Calculated properties

beta-quartz SiO₂ (under biaxial strain of -1% in the (0001) plane) was studied in PBE, where its theoretical lowest direct band-gap energy E_dir equals 5.698 eV. Experimentally, unstrained SiO2 (P42/mnm) has an optical gap of 8.75 eV (single crystal, 290 K, optical absorption threshold).
Au2CuSn3 (C2/m) (+1% uniaxial strain along [010]) was studied in MACE-MPA-0 (machine-learned potential), where its mean atomic volume equals 22.4 Å³/atom.
Within vdW-DF-C09, HfTaNbC3 (P-3m1) (P-3m1 order with 33% unlike pairs) (remark: doubtful: it includes the strain energy of another functional's geometry) is found to have an energy relative to the ordered P3m1 structure of 2.136 meV/atom.
VHfO₄ (P2₁/c) was studied in PBEsol+U, where its total magnetic moment per atom equals 0.17 Bohr magnetons per atom.